First-principles data

SrOsO₅ (Pbcm, orthorhombic), (111) slab by r2SCAN+rVV10 => semilocal ionization energy 7.05 eV, EA (semi-local DFT) 5.52 eV
cubic ScF₃ by DD-r2SCANH => computed energy band gap 13.0 eV
Si: silicon with 2 C added and 4 Si removed, in charge state −2, structure aeb0fd by DFT-r2SCAN => total energy change from the initial state -2.63 eV
Ca₂NdMg₄Ge₄ (Immm, orthorhombic) by DFT-PBEsol (remark: 4f moments left out) => total magnetic moment per atom 0.0 Bohr magnetons per atom
CsRbBa₂F₆ (P2₁/m, monoclinic) by DFT-r2SCAN => total magnetic moment per atom 0.0 Bohr magnetons per atom
GaP:Be,S ([Be] = 10^18.95 cm⁻³, [S] = 10^17.3 cm⁻³) grown at 1000 °C with anion share 0 by VASP (PBEsol) => log₁₀ of the free-hole density nh in cm⁻³ 18.94, acceptor ionisation energy 0.0392 eV, log₁₀(compensating charge density/cm⁻³) 17.26, supersaturation of the dopant -0.382 eV
LaIr (Cmcm, orthorhombic) by DFT-PBE => V/N 24 Å3/atom
Ca₂IrBe (P3̄m1, trigonal), (101̄0) slab by DFT-r2SCAN => E_vac − EF 2.4 eV
K₂SiS₃ (C2/m, monoclinic) by r2SCAN+rVV10 => mass per unit volume 2.11 g/cm³, formation energy ΔEcp relative to the most competing phases -30 meV atom⁻¹, atomization energy per atom 3.96 eV atom⁻¹
Ti₂Mo₅S₁₃ (P6₃/m, hexagonal), (0001) slab by RPBE => RPBE-calculated hydrogen adsorption energy ΔE_H* -0.25 eV, RPBE-calculated sulfur adsorption energy ΔE_S* -1.24 eV, ΔE_H* − ΔE_S* (RPBE) 1.00 eV
beta-Mg₂P₂O₇ (C2/m, monoclinic) by DFT-r2SCAN => V/N 11 Å3/atom [experiment: volume 10.69 Å³/atom (diffraction)]
RuB2-type OsB₂ by r2SCAN+rVV10 => V/N 9 Å3/atom [experiment: volume 9.18 Å³/atom (diffraction)]